Simulation summary

Q: What does SevenNet-l3i5 (machine-learned potential) give for GaAl2PAs2 (P3m1) (+1% uniaxial strain along [0001], other dimensions held)?
A: The energy relative to the unstrained cell is 0.891 meV/atom and the uniaxial stress, positive in tension is 1.258 GPa.

Task: estimate the GFN1-xTB (tight binding) result for wurtzite GaAs (P63mc, #186) (-2.25% [11-20] uniaxial strain).
Answer: energy relative to the unstrained cell 3.290 meV/atom and uniaxial stress, positive in tension -2.001 GPa

Q: What does r2SCAN+SOC give for C40 TaSi2 (P6222)?
A: The volume is 14.4 Å³ per atom.
Experiment gives TaSi2 (P6222) a volume of 14.47 Å³/atom (diffraction).

Task: estimate the vdW-DF-cx result for zinc blende SiGe (F-43m, #216).
Answer: volume 21.9 Å³ per atom

Task: estimate the SevenNet-0 (machine-learned potential) result for B2NSb (P3m1, #156) (+2% equibiaxial strain in (0001)) (remark: doubtful: it relaxed to a cell whose proportions differ from the given one's by over 8%).
Answer: energy relative to the unstrained cell 7.723 meV/atom and mean in-plane stress, positive in tension 5.204 GPa

Q: What does PET-OMat-S (machine-learned potential) give for CoPdNi2 (R3m, #160)?
A: The formation energy is 0.07 eV per atom.

Q: What does MACE-MPA-0 (machine-learned potential) give for CuCo2Ni (P4/mmm) (remark: without LO-TO splitting)?
A: The highest zone-center phonon frequency is 253 cm⁻¹.

Task: estimate the PBE+D3(BJ) result for AlB5N6 (P-62m, #189) (at 0.5 gigapascals).
Answer: hole mass (harmonic mean over directions) 0.906 m_e

Task: estimate the rev-vdW-DF2 result for VSn2S6 (P-3m1, #164) (+3% [0001] uniaxial strain).
Answer: volume 21.7 Å³ per atom

Task: estimate the optB86b-vdW result for NbVO4 (Cmmm, #65) (remark: not the ground state; doubtful).
Answer: density of states within about 0.4 eV of the Fermi level 0.676 states/eV per atom

Q: What does PET-OMat-S (machine-learned potential) give for Cu2O (Pn-3m) (remark: without LO-TO splitting)?
A: The highest zone-center phonon frequency is 618 cm⁻¹.
As measured, it has a highest zone-centre phonon of 79 meV (Γ4- (Γ15-) mode).

Task: estimate the MACE-MPA-0+D3(BJ) (machine-learned potential) result for Ga3Sc2AlPN5 (P3, #143) (+3% equibiaxial strain in (11-20)).
Answer: volume 13.6 Å³ per atom

Q: What does r2SCAN give for AlN (F-43m) (+1% uniaxial strain along [001])?
A: The theoretical smallest direct gap is 4.792 eV.
Measurements on AlN (F-43m) find a smallest direct gap of 5.93 eV (film, spectroscopic ellipsometry).

Q: What does rev-vdW-DF2 give for WV6N7 (R-3, #148) (remark: doubtful: it includes the strain energy of another functional's geometry)?
A: The formation energy is -1.04 eV per atom.

Task: estimate the rVV10 result for Cd3NiO4 (I4mm, #107) (same cell size and shape as Cd3PbO4) (remark: doubtful).
Answer: density of states within about 0.2 eV of the Fermi level 0.389 states/eV per atom

Task: estimate the PBE result for Zr4CoAg (I422, #97).
Answer: formation energy -0.06 eV per atom

Task: estimate the MACE-MPA-0 (machine-learned potential) result for a sheet of WPI (biaxially strained in plane by -3%) (remark: without LO-TO splitting).
Answer: highest zone-center phonon frequency 271 cm⁻¹

Q: What does PBE give for Fe2Pt3PdNi2 (Pmm2, #25) (same cell size and shape as Fe2Co3PdNi2)?
A: The net magnetic moment is 1.09 μB per atom.

Task: estimate the PBE result for HfSi3O8 (C2, #5) (+0.8% [001] uniaxial strain).
Answer: volume 18.5 Å³ per atom

Q: What does vdW-DF-C09 give for BiP3Se2Te4 (Imm2)?
A: The density of states within about 0.2 eV of the Fermi level is 0.497 states/eV per atom.

Q: What does PBE+D3(BJ) give for HgO (P3221, #154) (-0.75% equibiaxial strain in (0001))?
A: The strain normal to the (0001) plane is 0.548 %.

Task: estimate the r2SCAN result for HfTi3Si4 (P21/m, #11) (P21/m chemical order, 30% hetero-pairs).
Answer: volume 15.3 Å³ per atom

Q: What does PBEsol give for BaSrHf2O6 (I-42m, #121)?
A: The theoretical band gap is 3.87 eV.

Task: estimate the PBE result for tetragonal WO3 (P4/nmm, #129).
Answer: bulk modulus 166 GPa
When WO3 (P21/c) is measured, the bulk modulus is 27 GPa.

Task: estimate the RPBE result for Mn3Rh3Sn2 (P4mm).
Answer: net magnetic moment 1.10 μB per atom

Q: What does PBEsol give for Sr2TiBiO6 (Fm-3m)?
A: The volume is 13.8 Å³ per atom.

Q: What does rigid-ion Morse (force field) give for Ca3ZnO4 (Pmm2)?
A: The lowest optical phonon at the zone centre (negative if imaginary) is -177.9 cm⁻¹.

Task: estimate the PBEsol result for Cd5ZnS6 (R3, #146) (-2% equibiaxial strain in (0001)).
Answer: hole mass (harmonic mean over directions) 0.341 m_e, energy relative to the unstrained cell 6.718 meV/atom and mean in-plane stress, positive in tension -2.111 GPa

Task: estimate the PBEsol result for LaYAl2O6 (R32, #155) (-1% equibiaxial strain in (10-10)).
Answer: mean in-plane stress, positive in tension -4.228 GPa

Task: estimate the SevenNet-l3i5 (machine-learned potential) result for PbGe2SiO8 (Pmmm).
Answer: lowest optical phonon at the zone centre (negative if imaginary) -56.80 cm⁻¹

Task: estimate the PBE result for Cd6SeTe5 (P-3m1).
Answer: formation energy -0.31 eV per atom

Task: estimate the vdW-DF-cx result for 1T-ZrSe2 (P-3m1, #164) (same cell size and shape as SnSe2).
Answer: bulk modulus 32 GPa